Task: estimate the MACE-MPA-0+D3(BJ) (machine-learned potential) result for monoclinic Be$_2$Ge$_2$PAs$_3$ (C2, #5).
Answer: enthalpy of formation -0.2 eV per atom

Q: What does HSE06 hybrid DFT give for Ir3Co4 (Imm2) (remark: not the ground state)?
A: The net spin moment is 1.3 μB per atom.

Task: estimate the WC result for the (110) face of cubic TiAuAl (F$\bar{4}$3m, #216) (12.8 Å thin film).
Answer: workfunction 4.1 eV

Task: estimate the DFT-LDA result for Hg substituting for In (site 2 of 4) in In7AsSb6 (I-4m2) (1 in 14) (remark: doubtful: it includes the strain energy of another functional's geometry).
Answer: ΔE$_{sub}$ 0.7 eV

Q: What does EV93 give for Ir incorporated on the Ti sublattice (Ir$_{Ti}$) in LT-TiPtGe (1 of 8 replaced)?
A: The net spin magnetic moment per cell is 1 μB and the largest single-site spin moment (m$_{max}$) is 0.406 μB.

Q: What does HSEsol give for Pt substituting for Ir (11-fold site) in Zr2Ir3In2 (R-3m) (8.33% Pt)?
A: The electronic density of states near the Fermi level (within about 0.4 eV) is 0.207 states/eV per atom.

Q: What does DFT (PBEsol) give for rhombohedral Zn$_2$Al$_3$GaSe$_8$ (R$\bar{3}$m, #166)?
A: The Debye temperature (elastic) is 310.1 K.

Q: What does MACE-MPA-0 (machine-learned potential) give for the (110) face of orthorhombic K$_2$LiGaAs$_2$ (Cmce, #64) (9.6 Å thin film)?
A: The γ$_{surf}$ is 0.4 J/m^2.

Q: What does r2SCAN+D3(BJ) give for Sr3Ca4Zn (P4/mmm) (remark: doubtful: it includes the strain energy of another functional's geometry)?
A: The enthalpy of formation is 0.0 eV per atom.

Q: What does DFT (PBEsol) give for Nb substituting for Sn in Mg3CdSn2O8 (C2/m) (1 in 4) (remark: doubtful: the moment doesn't fit the electron count, so bands are partly filled on this k-mesh)?
A: The calculated maximum bandgap in the neighbourhood of the Fermi energy is 1.517 eV and the calculated E$_{gap}$ (HOMO-LUMO) is 0.000 eV.

Q: What does HSEsol give for the (010) surface of Sr2Ag2Ge (C2/c) (6.0 Å film)?
A: The electronic density of states near the Fermi level (within about 0.2 eV) is 0.552 states/eV per atom.

Q: What does LAK give for a two-dimensional structure of trigonal CdMn$_2$Br$_6$ (P$\bar{3}$1m, #162) (1 ML) (remark: doubtful: it includes the strain energy of another functional's geometry)?
A: The enthalpy of formation is -1.4 eV per atom.

Experiment gives undoped WO3 (phase not stated) a band gap of 2.7 eV (indirect, approximate).
Q: What does HSE06@PBE give for the neutral W vacancy (V$_{W}$) in tetragonal WO$_3$ (P$\bar{4}$2$_1$m, #113) (32-atom supercell)?
A: The calculated maximum bandgap in the neighbourhood of the Fermi energy is 1.632 eV and the calculated E$_{gap}$ (HOMO-LUMO) is 1.496 eV.

Q: What does LAK give for the (110) face of half-Heusler ZrPdGe (6.5 Å thin film)?
A: The workfunction is 4.1 eV.

Task: estimate the DFT (PBEsol) result for the (110) surface of Ti5In4Ga (P4/mmm) (8.3 Å film).
Answer: workfunction 4.1 eV

Task: estimate the HSE06 hybrid DFT result for the (001) face of orthorhombic HfPtGe (Pnma, #62) (19.1 Å thin film).
Answer: workfunction 4.2 eV

Q: What does r2SCAN meta-GGA give for a (110) film of Ti2CO (about 8 Å thick, with V for the outermost Ti)?
A: The electronic density of states near the Fermi level (within about 0.2 eV) is 0.343 states/eV per atom, the spin polarization P close to the Fermi level is 22.92 % and the largest single-site spin moment (m$_{max}$) is 1.497 μB.

Q: What does optPBE-vdW give for the (100) face of monoclinic CaMnF$_6$ (C2/m, #12) (11.7 Å thin film)?
A: The conduction band minimum below the vacuum level is 6.3 eV.

Task: estimate the DFT (PBEsol) result for Cd substituting for Cu in Mg2IrCuO6 (R3) (1 in 4).
Answer: electronic density of states near the Fermi level (within about 0.4 eV) 0.581 states/eV per atom

Q: What does vdW-DF2 give for the (11-20) surface of In4P2AsSb (P3m1) (8.6 Å film)?
A: The conduction band minimum below the vacuum level is 4.4 eV.

Task: estimate the DFT (PBEsol) result for Ag incorporated on the Si sublattice (Ag$_{Si}$) in cubic SiO$_2$ (Im$\bar{3}$m, #229) (1 of 8 replaced).
Answer: net spin magnetic moment per cell 1 μB and largest single-site spin moment (m$_{max}$) 0.330 μB

Q: What does DFT-LDA give for the (010) face of orthorhombic Al$_2$SSe$_2$ (Imm2, #44) (11.3 Å thin film)?
A: The conduction band minimum below the vacuum level is 4.2 eV.

Task: estimate the MS0 result for Ag incorporated on the Pd sublattice (Ag$_{Pd}$) (site 1 of 5) in tetragonal MgVPd$_{14}$ (P4/mmm, #123) (1 of 28 replaced) (remark: doubtful: it includes the strain energy of another functional's geometry).
Answer: ΔE$_{sub}$ 0.2 eV

When FeB (Pnma) is measured, the ordered moment is 1.1 μB (for Fe, 4 K, magnetisation).
Task: estimate the DFT-LDA result for FeB (Cmcm).
Answer: electronic density of states near the Fermi level (within about 0.4 eV) 0.792 states/eV per atom, spin polarization P close to the Fermi level -48.19 % and largest single-site spin moment (m$_{max}$) 1.438 μB

Task: estimate the DFT-LDA result for the (110) face of tetragonal ScHfP$_2$ (I4$_1$/amd, #141) (7.4 Å thin film) (remark: doubtful: it includes the strain energy of another functional's geometry).
Answer: γ$_{surf}$ 2.0 J/m^2

Q: What does r2SCAN meta-GGA give for the (101) surface of Co8Al (I4/mmm) (9.4 Å film)?
A: The net spin moment is 1.6 μB per atom.

Q: What does DFT-LDA give for a sheet of 2H-WTe2 (P63/mmc) (4 layers)?
A: The conduction band minimum below the vacuum level is 4.0 eV.

Q: What does HSE06 hybrid DFT give for the (100) face of tetragonal La$_5$PSe$_4$ (I4/mmm, #139) (8.5 Å thin film)?
A: The workfunction is 2.4 eV.

Q: What does PET-MAD-S 1.6 (machine-learned potential) give for hexagonal SrCuAs (P$\bar{6}$m2, #187)?
A: The cell volume per atom is 22 Å³ per atom.

Task: estimate the DFT (PBEsol) result for the (001) face of orthorhombic CuPtBiS$_3$ (P2$_1$2$_1$2$_1$, #19) (18.7 Å thin film).
Answer: conduction band minimum below the vacuum level 4.5 eV

Q: What does HISS give for the (11$\bar{2}$0) face of hexagonal Co$_3$Ni$_2$Ag (P$\bar{6}$m2, #187) (3.8 Å thin film) (remark: doubtful: the cells may be in different spin or electronic states, so their differences needn't come from the stated change)?
A: The electronic density of states near the Fermi level (within about 0.2 eV) is 0.228 states/eV per atom, the spin polarization P close to the Fermi level is 16.61 % and the largest single-site spin moment (m$_{max}$) is 2.220 μB.

Task: estimate the DFT-LDA result for tetragonal Co$_3$NiSi$_8$ (P4/mmm, #123).
Answer: electronic density of states near the Fermi level (within about 0.4 eV) 0.281 states/eV per atom